DFT-HSE06 gives the (11-20) surface of HfTiN (P3m1) (9.3 Å film) (remark: doubtful: it includes the strain energy of another functional's geometry) an E_surf of 2.34 J m⁻². DFT-PBEsol gives Ir₂Pt₁₂Rh (#87) a calculated band gap of 0.00 eV. DFT-PBEsol gives AgCu₈(0001) surface (#148) (6.3 Å slab) a N(E) within ~0.2 eV of E_F of 0.290 states/eV per atom. r²SCAN+rVV10 gives Ba2SrCaSe3S (P1) (remark: doubtful: it includes the strain energy of another functional's geometry) a formation energy per atom of -2.37 eV per atom. r²SCAN+rVV10 predicts that the (100) surface of Na3CrO4 (I-42m) (12.5 Å film) has a N(E) within ~0.2 eV of E_F of 0.312 states/eV per atom, an electron spin polarization in an energy window around E_F of 100 % and a maximum local spin moment of 1.156 Bohr magnetons. DFT-PBEsol predicts that a neutral H interstitial in Mo₃N₄Zr₃ (#155) (40-atom cell, μ_i = μ_i(pure element)) has a formation energy of -0.12 eV. DFT (LDA) gives a substitutional Hf impurity at the Ti site in PoTi (#194) (5.56% Hf substitution) (remark: doubtful: the cells may differ in a second way, such as a distortion that only some of them made, so their differences needn't come from the stated change) a N(E) within ~0.4 eV of E_F of 0.955 states/eV per atom. DFT-r2SCAN gives Al₄Ca₂LaSi₄Y (#12) a La–neighbour distance averaged over the 12 closest atoms of 3.269 Å and an Y–neighbour distance averaged over the 12 closest atoms of 3.245 Å. BEEF-vdW gives O3-type sodium titanium disulfide (remark: doubtful: it includes the strain energy of another functional's geometry) a formation energy per atom of -1.41 eV per atom. DFT-PBEsol predicts that discandium trisulfide (Sc₂S₃) (#15) has a mean atomic volume of 20.5 Å³ per atom. DFT-PBEsol predicts that iridium monoboride (IrB) (#62) has a N(E) within ~0.2 eV of E_F of 0.119 states/eV per atom. DFT-r2SCAN gives BCuHg₂SSe₃ (#1) a mixing enthalpy with respect to I-4 CuHg₂BS₄ and I-4 CuHg₂BSe₄ of -0.243 meV atom⁻¹. DFT-PBEsol predicts that a neutral Sn-on-Zr antisite defect (13-fold site) in Ni₃Sn₂Zr₂ (#160) (28-atom supercell) has a N(E) within ~0.4 eV of E_F of 0.520 states/eV per atom. DFT-r2SCAN predicts that a substitutional Cl impurity at the S site in Na₃O₃SV (#161) (1 of 4 replaced) has an energy of substitution of 0.39 eV. HISS+SOC predicts that a neutral missing Se atom (site 1 of 3) in a sheet of Hf₂Pt₃S₇Se₃ (30-atom supercell) (remark: doubtful) has a calculated widest DOS gap near the Fermi level E_F of 1.487 eV. DFT-PBEsol predicts that a neutral Zn-on-Te antisite defect (site 5 of 5) in SeTe₅Zn₆ (#6) (24-atom cell, μ_i = μ_i(pure element)) has a formation energy of 3.16 eV. r²SCAN+rVV10 predicts that a neutral Ag-on-Al antisite defect in Ag₄Al₃ (#146) (28-site supercell, μ_Ag at the Ag-rich limit) (remark: doubtful: it includes the strain energy of another functional's geometry) has a formation energy of -0.36 eV. BEEF-vdW predicts that a neutral Hf-on-Ru antisite defect in HfNiRuSi₂ (#119) (25-atom cell, μ_i = μ_i(pure element)) (remark: doubtful: it includes the strain energy of another functional's geometry) has a formation energy of 2.19 eV. DFT-HSE06 gives NiAs-type nickel polonide (remark: doubtful: it includes the strain energy of another functional's geometry) a formation energy per atom of -0.08 eV per atom. DFT-HSE06 gives Cu₃Ni(110) surface (#123) (7.1 Å slab) a N(E) within ~0.2 eV of E_F of 0.326 states/eV per atom. TPSS gives a neutral O interstitial in BaLaPd2As2 (P-3m1) (24-atom cell) a N(E) within ~0.4 eV of E_F of 0.313 states/eV per atom. DFT-r2SCAN gives a substitutional F impurity at the S site in rock salt scandium monosulphide (1 of 16 replaced) a unit-cell parameter a of 5.208 Å and a change in average atomic volume of -0.114 %. r²SCAN+SOC predicts that Hf substituting for Mo (site 4 of 5) in TiMo11 (C2/m) (1 in 33) (remark: doubtful: it includes the strain energy of another functional's geometry) has an energy of substitution of 0.09 eV. DFT-PBEsol gives CaPRu₂Si (#42) a N(E) within ~0.4 eV of E_F of 0.456 states/eV per atom. DD-RSH-CAM predicts that rhombohedral bismuth iron oxide has a calculated widest DOS gap near the Fermi level E_F of 4.262 eV, a calculated E_gap (HOMO-LUMO) of 4.262 eV and a maximum local spin moment of 4.334 Bohr magnetons. When it is measured, the ordered moment is 3.9 μB (for Fe, give or take 0.2, including the spin that spreads onto neighbouring oxygen, at 5 K, by inelastic neutron scattering, on a single crystal). MACE-MPA-0 (machine-learned potential) gives AsRu₆Ti₅(001) surface (#71) (6.4 Å slab) an E_surf of 2.41 J m⁻². HSEsol predicts that Ru₂Si₂Yb(100) surface (#139) (4.1 Å slab) (remark: doubtful: it includes the strain energy of another functional's geometry) has an E_surf of 2.34 J m⁻². MACE-MPA-0 (machine-learned potential) gives an isolated sheet of Se₆Sn₂Zr (#148) (1-layer slab) (remark: doubtful: it includes the strain energy of another functional's geometry) a formation energy per atom of -0.62 eV per atom. rev-vdW-DF2 predicts that PtNb2S6 (C2/m) has a N(E) within ~0.2 eV of E_F of 0.157 states/eV per atom. MACE-MPA-0 (machine-learned potential) gives As₄S₃Sc₈ (#12) a B_0 of 79 GPa. DFT-PBEsol predicts that GeSn₄Te₅ (#166) has a mean atomic volume of 30.0 Å³ per atom. PET-OMAD-S (machine-learned potential) gives Hf₂Sc₇ (#162) a C44 of 23.26 GPa and a VRH Poisson's ratio of 0.298.